Calculations on Cd4Zn7CoMo12O48 in C2 with r2SCAN+U (remark: the magnetic order is undecided) yield a max. atomic moment of 2.50 μB, a magnetic polarization J of 0.01 T and an E(lowest non-FM order) − E(FM) of 0.0 meV per magnetic atom.
Calculations on monoclinic Zn2FeTa2O8 in C2/c with r2SCAN+U+rVV10 (remark: the magnetic order is undecided) yield a max. atomic moment of 3.44 μB, a magnetic polarization J of 0.32 T and an E(lowest non-FM order) − E(FM) of -1 meV per magnetic atom.
Calculations on monoclinic V2WO7 in P21/c with r2SCAN+U+rVV10 yield a max. atomic moment of 0.87 μB, a magnetic polarization J of 0.22 T and an E(lowest non-FM order) − E(FM) of 5 meV per magnetic atom.
Calculations on hexagonal Y2Co12P7 in P-6 with r2SCAN yield a max. atomic moment of 1.44 μB, a magnetic polarization J of 0.43 T, an absolute value of the spin polarization at E_F of 76 % and an E(lowest non-FM order) − E(FM) of 45 meV per magnetic atom. Experimentally, it has a saturation moment per atom of 0.1762 μB (powder, 1.4 K, pulsed-field magnetisation up to 56 T).
Calculations on triclinic VMo2O5 in P-1 with r2SCAN+U yield a max. atomic moment of 1.63 μB, a magnetic polarization J of 0.00 T and an E(lowest non-FM order) − E(FM) of -33 meV per magnetic atom.
Calculations on orthorhombic SrTiO in Ibam with r2SCAN yield a max. atomic moment of 0.72 μB, a magnetic polarization J of 0.00 T and an absolute value of the spin polarization at E_F of 0.00 %.
With r2SCAN+U, we obtain for orthorhombic CdFeInO4 in Imma a max. atomic moment of 4.03 μB, a magnetic polarization J of 0.00 T and an E(lowest non-FM order) − E(FM) of -11 meV per magnetic atom.
With r2SCAN+rVV10, we obtain for triclinic GeV2S7 in P-1 (remark: the magnetic order is undecided) a max. atomic moment of 0.91 μB, a magnetic polarization J of 0.00 T and an E(lowest non-FM order) − E(FM) of -1 meV per magnetic atom.
Calculations on triclinic Ni2MnGeO6 in P-1 with r2SCAN+U yield a max. atomic moment of 2.85 μB, a magnetic polarization J of 0.00 T and an E(lowest non-FM order) − E(FM) of -5 meV per magnetic atom.
Calculations on trigonal Cu3Fe3Sc5CrO15 in P31m with r2SCAN+U (remark: the magnetic order is undecided) yield a max. atomic moment of 3.83 μB, a magnetic polarization J of 0.07 T and an E(lowest non-FM order) − E(FM) of -186 meV per magnetic atom.
Calculations on MnCoGe in P4/nmm with r2SCAN yield a max. atomic moment of 3.77 μB, a magnetic polarization J of 0.00 T, an absolute value of the spin polarization at E_F of 0.00 % and an E(lowest non-FM order) − E(FM) of -45 meV per magnetic atom. As measured, MnCoGe (TiNiSi type, Pnma) has a saturation moment per atom of 1.38 μB (approximate). As measured, MnCoGe (hexagonal Ni2In-type, P63/mmc) has an ordered moment of 2.4 μB (for Mn, NMR).
With r2SCAN+U, we obtain for monoclinic Ni5GeO4(BO3)2 in P21/c a max. atomic moment of 1.69 μB, a magnetic polarization J of 0.00 T and an E(lowest non-FM order) − E(FM) of -24.5 meV per magnetic atom.